Computed values

We ran r²SCAN on tetragonal TaMn2Ga (space group P4/mmm) (remark: doubtful: the run may have ended in a false, metastable or unconverged electronic or spin state) and found that its V/N is 14 Å^3/atom.

When Li2SnTe3 (space group Imm2) is calculated with vdW-DF-C09, the V/N is 32 Å^3/atom.

We ran r2SCAN+rVV10 on monoclinic ordered Zr0.5Ti0.5Se1.5Te0.5 (space group Cm) (pressure: 1.5 GPa) and found that its V/N is 24 Å^3/atom.

We ran PET-OMat-S (machine-learned potential) on tetragonal MnPd2Co (space group I4/mmm) and found that its V/N is 14 Å^3/atom.

When TiRu6Si5 (space group Cmmm) (+1% uniaxial strain along [010]) is calculated with MACE-MPA-0 (machine-learned potential), the V/N is 13 Å^3/atom.

We ran LDA+U on trigonal ordered PbCd0.5Zn0.5OS (space group P3m1) and found that its V/N is 19 Å^3/atom.

We ran rev-vdW-DF2 on triclinic C2ClNO (space group P-1) and found that its V/N is 17 Å^3/atom.

We ran PBEsol on Pd3Mg7 (space group Im-3m) and found that its V/N is 20 Å^3/atom.

We ran vdW-DF2 on cubic TiNbCo6 (space group Fm-3m) and found that its V/N is 12 Å^3/atom.

When R-Nb2O5 (under uniaxial strain of -1.2% in the [001] direction) is calculated with vdW-DF3-opt1, the V/N is 14 Å^3/atom. When unstrained Nb2O5 (C2/m) is measured, the volume is 14.64 Å³/atom (diffraction).

We ran PET-OMAD-S (machine-learned potential) on monoclinic Ba2Ag2Zn4GaPb (space group C2) and found that its V/N is 23 Å^3/atom.

When orthorhombic TiW2Al6 (space group C222) (pressure: 9 GPa) is calculated with EAM (force field), the V/N is 16 Å^3/atom.